Simulation summary

Calculations on orthorhombic CuW2 [Fmmm] with DFT-r2SCAN (remark: without LO-TO splitting) yield a highest optical phonon frequency at Γ of 224 cm-1.

With PET-OMat-S (machine-learned potential), we obtain for half-Heusler PdTiGe (+1.5% equibiaxial strain in (110), other strain components zero) (remark: without LO-TO splitting) a highest optical phonon frequency at Γ of 231 cm-1.

With DFT-PBEsol, we obtain for trigonal Pd2CaRaO6 [P3m1] (remark: without LO-TO splitting) a highest optical phonon frequency at Γ of 628 cm-1.

Calculations on orthorhombic NaK3Rb2O2Te [Pmm2] with DFT-r2SCAN (remark: without LO-TO splitting) yield a highest optical phonon frequency at Γ of 427 cm-1.

Experimentally, AgCNS (C2/c) has a highest zone-centre phonon of 2150 cm⁻¹ (powder, Raman). Calculations on AgCNS [C2/c] with DFT-r2SCAN (remark: doubtful: it relaxed to a cell whose proportions differ from the given one's by over 8%; without LO-TO splitting) yield a highest optical phonon frequency at Γ of 2183 cm-1.

Calculations on trigonal MoW3S4Te4 [P3m1] (under biaxial strain of -1% in the (0001) plane) with r2SCAN+D3(BJ) (remark: without LO-TO splitting) yield a highest optical phonon frequency at Γ of 426 cm-1.

Experiment gives unstrained TaLaO4 (P21/c) a highest zone-centre phonon of 832 cm⁻¹ (polycrystal, 97.5% dense, infrared reflectivity fit). With DFT-HSE06, we obtain for orthorhombic TaLaO4 (under biaxial strain of -1.5% in the (100) plane) (remark: without LO-TO splitting) a highest optical phonon frequency at Γ of 857 cm-1.

With DFT-r2SCAN, we obtain for orthorhombic ordered Ga0.2Al0.8N [Imm2] (remark: without LO-TO splitting) a highest optical phonon frequency at Γ of 802 cm-1.

Calculations on VFe4AlSi2 [R-3m] (-2.25% biaxial strain in the (10-10) plane, other dimensions held) with DFT-r2SCAN (remark: without LO-TO splitting) yield a highest optical phonon frequency at Γ of 434 cm-1.

With DFT-PBEsol, we obtain for Sc2HfInC [P4/mmm] (remark: without LO-TO splitting) a highest optical phonon frequency at Γ of 556 cm-1.

With DFT-r2SCAN, we obtain for InB3P2Sb2 [P-4m2] (remark: without LO-TO splitting) a highest optical phonon frequency at Γ of 638 cm-1.

Calculations on rhombohedral Zn2Hg2CdTe5 [R3m] with DFT-PBEsol (remark: without LO-TO splitting) yield a highest optical phonon frequency at Γ of 185 cm-1.

Calculations on orthorhombic Ga5PAs2Sb2 [Imm2] with DFT-r2SCAN (remark: without LO-TO splitting) yield a highest optical phonon frequency at Γ of 351 cm-1.

With PET-OMAD-S (machine-learned potential), we obtain for tetragonal WTaGe [P4/nmm] (remark: without LO-TO splitting) a highest optical phonon frequency at Γ of 250 cm-1.

With DFT-r2SCAN, we obtain for Cu2IrHg [P4/mmm] (on the lattice of Cu2IrZn) (remark: without LO-TO splitting) a highest optical phonon frequency at Γ of 268 cm-1.

With DFT-PBEsol, we obtain for L12 Rh3Nb (-3% equibiaxial strain in (111), other strain components zero) (remark: without LO-TO splitting) a highest optical phonon frequency at Γ of 276 cm-1.